Calculated properties

monoclinic LiFeP2O7 in P21, uniaxial strain ε = -2% along [001]; DFT (PBE) (remark: not the ground state); atomic volume 12 A^3/atom [experiment: unstrained LiFeP2O7 (P21): volume = 11.51 Å³/atom (diffraction)]
monoclinic Nb3VC2N2 in Cm; DFT (PBEsol); enthalpy of formation -0.8 eV per atom
monoclinic Ge2Sb2S5 in Cm; r2SCAN meta-GGA; atomic volume 25 A^3/atom
ordered In0.5Ga0.5Te, 2D slab; revTPSS (remark: doubtful); electron affinity (EA) 4.0 eV
Ag3Cu3Sn2 in Amm2, +1.6% biaxial strain in the (001) plane; DFT (PBEsol); lattice constant a 4.528 Å; unit-cell parameter b 5.883 Å; length of lattice vector c 9.829 Å; D_calc 9.534 g/cm3; average nearest-neighbor distance 2.717 Å; minimum distance from Ag to its nearest neighbors 2.730 Å
rhombohedral Li2ZrTeO6 in R3, -1.6% equibiaxial strain in (0001); DFT (PBE); atomic volume 11 A^3/atom [experiment: unstrained Li2ZrTeO6 (R3): volume = 10.69 Å³/atom (diffraction)]
AgAlTe2 in Pm; PET-MAD-S 1.6 (machine-learned potential); enthalpy of formation -0.1 eV per atom
Ge3SiO8 in P2; DFT (PBE); average electron effective mass 0.25 m₀